Calculated properties

| Crystal | Symmetry | Case | Functional | Remark | Result | experiment |
|---|---|---|---|---|---|---|
| RbTlCuAuI4 | C2 | uniaxial strain ∥ [100]: -1% | DFT-PBEsol | - | min. optical phonon freq. at Γ (imag. as negative) 19.70 cm^-1 | - |
| Ag | - | - | TASK | - | density of states N(E) averaged over approximately E_F ± 0.2 eV 0.241 states/eV per atom; average Fermi velocity 15.73 10⁵ m/s; ħω_p (directional average) 9.656 eV; (ρλ)_avg over directions 8.497 10⁻¹⁶ Ω m² | plasma energy = 8.88 eV (Drude fit to reflectance) |
| Sc2Cu2C | R-3m | - | PET-OMat-S (machine-learned potential) | - | min. optical phonon freq. at Γ (imag. as negative) 82.82 cm^-1 | - |
| InGa2N2As | Cm | - | DFT-HSE06 | - | calculated band gap 0.00 eV | - |
| B3N2As | R32 | - | SCAN0 | - | calculated band gap 2.85 eV | - |
| TiGaN2 | P4/mmm | - | TASK | - | density of states N(E) averaged over approximately E_F ± 0.4 eV 0.327 states/eV per atom | - |
| Ti4CAs2N | P-3m1 | fixed Ti4CSb2N cell | HSEsol | - | density of states N(E) averaged over approximately E_F ± 0.2 eV 0.419 states/eV per atom | - |
| PbAl2S4 | I422 | - | PBEsol+SOC | - | calculated min. direct gap 1.515 eV | - |
| Ba2ZrSnO6 | P4/mmm | - | evGW@r2SCAN | - | calculated band gap 4.45 eV | BaZr0.5Sn0.5O3 (alloy, Pm-3m): band gap = 4.2 eV (UV-vis diffuse reflectance at room temperature) |
| In2GaAs2Sb | P3m1 | +1.6% uniaxial strain along [0001], other dimensions held | HSE12 | - | density of states N(E) averaged over approximately E_F ± 0.2 eV 0.030 states/eV per atom | - |
| CsMgInBr2Cl4 | C2 | - | PET-OMat-S (machine-learned potential) | without LO-TO splitting | highest optical phonon frequency at Γ 284 cm^-1 | - |
| Sr2YAuO6 | Fm-3m | fixed Ba2YAuO6 cell | DFT-r2SCAN | - | average nearest-neighbour interatomic distance 2.209 Å; average nearest-neighbor distance at the 12-coordinate Sr site 2.968 Å | - |